Computed values

YNbN₂ [P6₃/mmc], +4.5% biaxial strain in the (0001) plane, other dimensions held | HSE (remark: without LO-TO splitting) | highest zone-center phonon frequency: 639 cm-1
NdHI₂ [P6₃/mmc], +1.5% shear strain between [11-20] and [0001] | MS-PBEl (remark: doubtful: the cells may be in different spin or electronic states, so their differences needn't come from the stated change) | largest spin moment on one atom: 2.675 μB
NaAlGe [F4̄3m] | GGA-PBEsol | volume: 21 Å³/atom; vs experiment: NaAlGe (P4/nmm): volume = 21.46 Å³/atom (diffraction)
In₂GaAlSb₃As [P1], +2% biaxial strain in the (001) plane | r²SCAN (remark: without LO-TO splitting) | highest zone-center phonon frequency: 317 cm-1
ordered Ga₀.₅Al₀.₅P [P3m1], +1% uniaxial strain along [11-20] | GFN1-xTB (tight binding) | volume: 22 Å³/atom
Cd₂Zn₅O₇ [R3m], on the lattice of Mg2Zn5O7 | HSE | calculated band gap: 1.2 eV
ordered Ba₀.₇₅Ca₀.₂₅Te [Cmmm], +2% biaxial strain in the (001) plane, other dimensions held | GGA-PBEsol | energy relative to the unstrained cell: 7.365 meV/atom | mean in-plane stress, positive in tension: 1.438 GPa
BaSrPt₂Ge₆ [Amm2] | SOGGA | density of states within about 0.2 eV of the Fermi level: 0.317 states/eV per atom
ScTiFe3Re [R3m] | r²SCAN (remark: not the ground state; doubtful) | density of states within about 0.4 eV of the Fermi level: 0.645 states/eV per atom | spin polarisation near the Fermi level: 19.92 % | highest zone-centre vibration of the computed cell: 355.2 cm⁻¹ | largest spin moment on one atom: 2.459 μB | energy of mixing from ScTiFe4 and ScTiRe4 in the F-43m structure: 73.05 meV/atom
ZnAl₂GeN₄ [Pm] | PET-MAD-S 1.6+D3(BJ) (machine-learned potential) | volume: 11 Å³/atom
WMoS₂Se₂ [P6̄m2] | rVV10 | mean electron effective mass: 0.46 m_e
InGaAl2P4 [Amm2], +0.5% biaxial strain in the (001) plane | HSEsol | calculated smallest direct gap: 2.096 eV
Ti₂PdNi₃Al₂ [P4̄m2], +3% shear strain between [001] and [100] | PET-OMat-S (machine-learned potential) | lowest optical phonon at the zone centre (negative if imaginary): 66.69 cm⁻¹
ordered Sr₀.₅Ca₀.₅S [R3̄m] | HSE06+BSE | refractive index at 589 nm with excitons: 2.388
Mg₄PdTl [I422] | HSE (remark: without LO-TO splitting) | highest zone-center phonon frequency: 253 cm-1
Hf₄TiS₆Se₄ [P3m1], -0.5% uniaxial strain along [1-100] | r2SCAN+D3(BJ) | lowest optical phonon at the zone centre (negative if imaginary): 12.96 cm⁻¹
AuRhS₂ [R3̄m] | HISS (remark: without LO-TO splitting) | highest zone-center phonon frequency: 458 cm-1
InAlB₂Sb₄ [Pmm2] | PET-OMat-S (machine-learned potential) | elastic Debye temperature: 269.8 K
Ti₈Mo₂NiPt [I4/mmm] | PET-OMat-S (machine-learned potential) | formation energy: -0.3 eV/atom
ZnSiN₂ [R3m], +6.75% shear strain between [1-100] and [0001] | MS1 | energy relative to the unstrained cell: 11.37 meV/atom | shear stress: 5.136 GPa
ordered Hf₀.₅Ti₀.₅Te₃ [Pm] | rVV10 (remark: without LO-TO splitting) | highest zone-center phonon frequency: 236 cm-1
Nb3Ru4Cu [I4/mmm], -2.4% biaxial strain in the (001) plane | r²SCAN (remark: without LO-TO splitting) | highest zone-center phonon frequency: 275 cm-1
K₂LiAs [R3m] | GGA-PBEsol | lowest optical phonon at the zone centre (negative if imaginary): 101.3 cm⁻¹ | mean lattice thermal conductivity at 300 K: 1.008 W/(m K) | lattice thermal conductivity across the c axis at 300 K: 1.189 W/(m K) | lattice thermal conductivity along the c axis at 300 K: 0.646 W/(m K) | mean lattice thermal conductivity at 300 K with a single isotope of each element: 1.014 W/(m K)
CsTlO₂ [R3̄m] | PBEsol+SOC | mean electron effective mass: 0.28 m_e